Simulation summary

MgCd2Hg3S6 in P3m1 by r²SCAN => orientationally averaged effective hole mass (harmonic average) 0.267 m0
zinc blende ZnO by LDA => polycrystalline Poisson's ratio ν (Hill average) 0.380, longitudinal acoustic velocity (polycrystalline average) 6.090 km/s, transverse sound velocity v<sub>t</sub> of the polycrystalline aggregate 2.676 km/s, Debye temperature from elastic constants 399.4 K; vs observed: ZnO (P63mc): Poisson's ratio = 0.36 (polycrystal, 298 K), longitudinal speed of sound = 6350 m/s, or 6.35 km/s, transverse speed of sound = 2.945 km/s (300 K), Debye temperature = 416 K
WCdMg<sub>2</sub>Te<sub>6</sub> in Fm-3m by GGA-PBEsol => atomic volume 32 Å3/atom
Ti<sub>2</sub>TaBa<sub>3</sub>O<sub>9</sub> in P4/mmm, +1.5% [110] uniaxial strain by GGA-PBE (remark: doubtful) => electronic density of states near the Fermi level (within about 0.4 eV) 0.199 states/eV per atom
TiHf<sub>2</sub>O<sub>6</sub> in P-3m1 by GGA-PBE => effective mass of electrons 1.99 m0
Sb2Se2Te, sheet, +2.25% biaxial strain in its plane by r²SCAN (remark: doubtful) => E<sub>vac</sub> − E<sub>VBM</sub> 5.7 eV
Fe in I4/mmm by PET-OMat-S (machine-learned potential) (remark: doubtful) => atomic volume 10 Å3/atom; vs observed: Fe (Im-3m): volume = 11.64 Å³/atom (10 K, diffraction)
AlB<sub>3</sub>N<sub>2</sub>P<sub>2</sub> in P3m1 by rev-vdW-DF2 => unit-cell parameter a 3.060 Å, c-axis lattice parameter 13.41 Å, mass density 2.280 g/cm3, mean NN distance 1.767 Å
YScGa4Al2N8 in I-4m2 by GGA-PBE => effective mass of electrons 0.23 m0
ordered In<sub>0.2</sub>Ga<sub>0.8</sub>As in I-4m2, (110) biaxial strain, ε<sub>∥</sub> = -3%, ε<sub>⊥</sub> = 0 by GGA-PBEsol => mean NN distance 2.425 Å, shortest bond length from In to its first coordination sphere 2.550 Å, largest In–ligand distance in the first coordination shell 2.550 Å
Fe2ZrSi2 in I4/mmm by LDA => electronic density of states near the Fermi level (within about 0.2 eV) 0.797 states/eV per atom
CaLaNi2O6 in Fm-3m by MACE-MPA-0 (machine-learned potential) (remark: without LO-TO splitting) => highest-frequency Γ mode without LO–TO splitting 446 cm^-1